WMo in Cmme, -2% biaxial strain in the (010) plane | LDA | computed bandgap 0.00 eV
cubic AgIn5S8 | PW91 (remark: doubtful) | density of states within about 0.4 eV of the Fermi energy 0.050 states/eV per atom
SnBi in I-4m2, +2.4% biaxial strain in the (100) plane | r²SCAN | computed bandgap 0.00 eV
copper (Cu) in #225 | PBEsol | density of states within about 0.2 eV of the Fermi energy 0.296 states/eV per atom | average Fermi velocity 10.98 10⁵ m/s
AsVSe4 in #187, on the lattice of SbVSe4 | PBE+D3(BJ) | density of states within about 0.2 eV of the Fermi energy 0.371 states/eV per atom | near-E_F spin polarization -14.40 % | largest single-site spin moment (m_max) 0.986 μ_B
BC2O in Pmm2 | MS2 (remark: doubtful: it includes the strain energy of another functional's geometry) | ΔE_f -0.20 eV atom⁻¹
MgHfSi2O7 in C2, +3% uniaxial strain along [010] | MACE-MPA-0 (machine-learned potential) | E(ε) − E(0) 5.262 meV per atom | longitudinal stress in uniaxial tension (+) or compression (−) 4.777 GPa
tin(IV) fluoride (SnF4) in #139, -0.8% biaxial strain in the (001) plane | rev-vdW-DF2 | conduction-band effective mass 0.58 mₑ
MgZn5O6 in Cm, -2.4% uniaxial strain along [100] | MACE-MPA-0+D3(BJ) (machine-learned potential) | cell volume per atom 12.0 Å^3/atom
CaIn2P2 in #194, on the lattice of SrIn2P2 | PBEsol (remark: doubtful) | conduction-band effective mass 0.06 mₑ
TaNiSi2 in #31 | PBEsol | density of states within about 0.2 eV of the Fermi energy 0.524 states/eV per atom
ZrHfO4 in #30 | PBE | cell volume per atom 12.5 Å^3/atom
LaTiAl2O6 in I-42m, at 1.5 GPa | PBE | cell volume per atom 10.2 Å^3/atom
CuBiOTe in #129 | LDA | density of states within about 0.2 eV of the Fermi energy 0.101 states/eV per atom
zincblende zinc selenide, +2% biaxial strain in the (111) plane | WC | cell volume per atom 22.9 Å^3/atom [experiment: unstrained ZnSe (F-43m): volume 22.76 Å³/atom (diffraction)]
Hf2ZrTiO8 in #25, at 4.5 GPa | PBEsol (remark: doubtful) | conduction-band effective mass 2.13 mₑ